DFT results

When the Sc6Se5S (010) surface (space group No. 12) (17.1 Å film) is calculated with hybrid DFT (HSE06) (remark: doubtful: it includes the strain energy of another functional's geometry), the surface formation energy is 0.79 J/m^2.

When a neutral Al vacancy (site 1 of 4) in BaAl4Se7 (space group Pc) (24-atom cell) is calculated with vdW-DF2, the calculated largest energy gap near the Fermi level is 1.163 eV and the calculated ε(lowest unoccupied) − ε(highest occupied) is 0.197 eV.

When a neutral O interstitial defect in ordered InP0.625Sb0.375 (space group No. 6) (32-atom cell, from the pure elements) is calculated with DFT-PBEsol, the defect formation energy is -1.83 eV.

When the TaHfSi (100) surface (space group No. 129) (9.5 Å film) is calculated with DFT (r2SCAN), the E_vac − EF is 4.23 eV.

We ran hybrid DFT (HSE06) on the (101) surface of Al8Si (space group I4/mmm) (14.4 Å film) (remark: doubtful: it includes the strain energy of another functional's geometry) and found that its surface formation energy is 1.04 J/m^2.

We ran r2SCAN+SOC on CuPt3Ca2As4 (space group No. 115) and found that its density of electronic states g(E) within roughly 0.4 eV on either side of the Fermi level is 0.339 states/eV per atom.

We ran PET-MAD-S 1.6 (machine-learned potential) on a substitutional Hf atom in hexagonal close-packed Ru (1 in 36) and found that its substitution energy is -0.68 eV.

When a neutral In vacancy defect in In4CuIr (space group No. 69) (24-atom cell) is calculated with DFT (r2SCAN), the density of electronic states g(E) within roughly 0.4 eV on either side of the Fermi level is 0.423 states/eV per atom.

When a neutral In vacancy in HfMnInS3 (space group Cmcm) (36-atom cell, from the pure elements) is calculated with MACE-MPA-0 (machine-learned potential) (remark: not the ground state), the defect formation energy is -0.02 eV.

We ran DFT-PBEsol on NbFeLaBaO6 (space group No. 82) and found that its density of electronic states g(E) within roughly 0.4 eV on either side of the Fermi level is 0.302 states/eV per atom, its spin polarization near EF is -99.69 % and its max. atomic spin moment ms is 3.508 μ_B.

When a neutral Mg vacancy defect (4-fold site) in inverse spinel TiMg2O4 (space group No. 74) (28-atom cell) is calculated with DFT-PBEsol, the average displacement of first-nearest-neighbor atoms away from the defect site is 0.139 Å and the largest displacement of a host atom is 0.193 Å.

We ran DFT (r2SCAN) on MoTaN2 (space group No. 164) and found that its mean atomic volume is 10.4 Å³ per atom.

We ran SevenNet-0 (machine-learned potential) on a neutral S vacancy defect in a sheet of Hf3S2SeTe3 (36-atom cell, from the pure elements) and found that its defect formation energy is 3.26 eV.

We ran hybrid DFT (HSE06) on In substituting for Zn (next to 3 Se and 1 Te) in Zn3Se2Te (space group C222) (1 in 12) and found that its calculated largest energy gap near the Fermi level is 1.270 eV and its calculated ε(lowest unoccupied) − ε(highest occupied) is 0.000 eV.

When BiMgBaH (space group No. 156) is calculated with SCAN, the reciprocal of the direction-averaged inverse hole effective mass is 0.541 m_0.

When Pb at the Bi position in Bi2AuY (space group No. 123) (1 in 16) is calculated with HISS, the density of electronic states g(E) within roughly 0.4 eV on either side of the Fermi level is 0.396 states/eV per atom.

We ran hybrid DFT (HSE06) on the (100) surface of Sc2Au2Zn3 (space group C2/m) (8.8 Å film) and found that its E_vac − EF is 3.67 eV.

We ran DFT (r2SCAN) on the (110) surface of Mg2Nb2O7 (space group C2/m) (5.2 Å film) and found that its electron affinity (EA) is 3.44 eV.

When In2AlPdRhPtZr3 (space group No. 6) is calculated with DFT (r2SCAN) (remark: doubtful: the cell and its end members may not have kept one structure), the mixing energy relative to Zr3Rh2PdAlIn2 and Zr3Pt2PdAlIn2 in the Amm2 structure is -8.062 meV atom⁻¹.

We ran hybrid DFT (HSE06) on Pb substituting for P in Hg2PCl2 (space group C2/m) (1 in 6) and found that its calculated largest energy gap near the Fermi level is 1.173 eV and its calculated ε(lowest unoccupied) − ε(highest occupied) is 0.000 eV.

We ran DFT-PBEsol on a (110) film of FeSi2 (about 8 Å thick, with Co for the outermost Fe) and found that its density of electronic states g(E) within roughly 0.2 eV on either side of the Fermi level is 0.773 states/eV per atom.

We ran DFT (r2SCAN) on P at the C position (next to 1 Cr and 5 Ti) in Ti3CrC2N2 (space group No. 99) (1 in 8) and found that its density of electronic states g(E) within roughly 0.4 eV on either side of the Fermi level is 0.276 states/eV per atom, its spin polarization near EF is -1.50 %, its total spin magnetic moment of the cell is 0.158 μ_B and its max. atomic spin moment ms is 2.565 μ_B.

We ran hybrid DFT (HSE06) on S at the N position (4-fold site) in Nb4N5 (space group No. 87) (1 in 20) and found that its substitution energy is 1.90 eV.

When a neutral Cu-on-Pt antisite in PtNiCuAl3 (space group P3m1) (36-atom cell, from the pure elements) is calculated with hybrid DFT (HSE06) (remark: doubtful: it includes the strain energy of another functional's geometry), the defect formation energy is 2.07 eV.

When the Rh2LaSi2N (100) surface (space group No. 139) (6.0 Å film) is calculated with HSE12s, the calculated Eg is 0.00 eV.

We ran DFT-PBEsol on a neutral Mg vacancy (site 2 of 2) in Mg2Sc3GaO8 (space group Cm) (28-atom cell) and found that its calculated largest energy gap near the Fermi level is 3.220 eV and its calculated ε(lowest unoccupied) − ε(highest occupied) is 0.036 eV.

When the MnSnAgTe3 (100) surface (space group No. 11) (15.1 Å film) is calculated with hybrid DFT (HSE06), the magnetic moment is 0.67 Bohr magnetons per atom.

When the α-UO3 (10-10) surface (space group No. 164) (19.5 Å film) is calculated with PBEsol+U, the electron affinity (EA) is 5.31 eV.

We ran DFT (LDA) on the Zn2TlRbSb2 (11-20) surface (space group No. 164) (6.8 Å film) (remark: doubtful: it includes the strain energy of another functional's geometry) and found that its surface formation energy is 0.54 J/m^2.

We ran DFT-PBEsol on Ge substituting for C (site 2 of 2) in Ti4C3O (space group Cmmm) (1 in 12) and found that its substitution energy is 3.67 eV.

We ran OFR2 on Li4Cu (space group No. 87) and found that its calculated Eg is 0.00 eV.

We ran PET-MAD-S 1.6 (machine-learned potential) on α-CTa2 (space group No. 164) and found that its mean atomic volume is 13.8 Å³ per atom. As measured, it has a volume of 13.77 Å³/atom (293 K, diffraction).